HSE06 predicts that a neutral As vacancy (site 3 of 4) in Ga2AlPAs2 (space group C2) (supercell size: 48 atoms) has a computed maximum bandgap in the neighbourhood of the Fermi energy of 0.740 eV, a computed gap between the highest occupied and lowest unoccupied levels of 0.568 eV, a total magnetization of the cell of 1 μB and a maximum spin magnetic moment on a single atom of 0.183 μB.
r2SCAN predicts that In6Al3GaP10 (space group Pm) has a conduction-band effective mass of 0.18 m_e.
PBEsol gives the (010) face of lithium azide (LiN3) (space group C2/m) (d_slab = 11.5 Å) a computed E_g (direct) of 3.766 eV.
rev-vdW-DF2 predicts that Sr2Ca3Zn2 (space group P-1) has a D(E) averaged from about 0.4 eV below to about 0.4 eV above E_F of 1.148 states/eV per atom.
PBE0-1/3 predicts that Ba2AuAs (space group Fm-3m) has a bulk modulus K of 38 GPa.
TM predicts that CaZrO3 (space group I4/mcm) has a V/N of 13.2 Å³/atom. When CaZrO3 (Pm-3m) is measured, the volume is 12.99 Å³/atom (diffraction).
PBEsol predicts that the (010) face of Y5CS5 (space group C2/m) (d_slab = 8.1 Å) has a D(E) averaged from about 0.2 eV below to about 0.2 eV above E_F of 0.325 states/eV per atom.
PBEsol predicts that vanadium on the Nb site (site 2 of 3) in Nb5Ir4Zn (space group P4/mmm) (1-in-20 replacement) has a D(E) averaged from about 0.4 eV below to about 0.4 eV above E_F of 0.815 states/eV per atom.
optB88-vdW gives the (001) face of RbTlAu2I4 (space group I222) (d_slab = 13.0 Å) (remark: doubtful: the result may owe much to the strain of another method's geometry) an E_vac − E_VBM of 5.97 eV.
PBEsol gives Mo substituting for V in BaHfV2O8 (space group P-3m1) (1 in 6) (remark: doubtful: the moment doesn't fit the electron count, so bands are partly filled on this k-mesh) a total magnetization of the cell of 0.547 μB and a maximum spin magnetic moment on a single atom of 0.059 μB.
r²SCAN+SOC predicts that Zr4Ag (space group I4/mmm) has a D(E) averaged from about 0.4 eV below to about 0.4 eV above E_F of 0.955 states/eV per atom.
r2SCAN gives neutral antisite Sc on the In sublattice in Sc3In2Al (space group P4/mmm) (24-atom cell, μ_i = μ_i(pure element)) a formation enthalpy of 0.90 eV.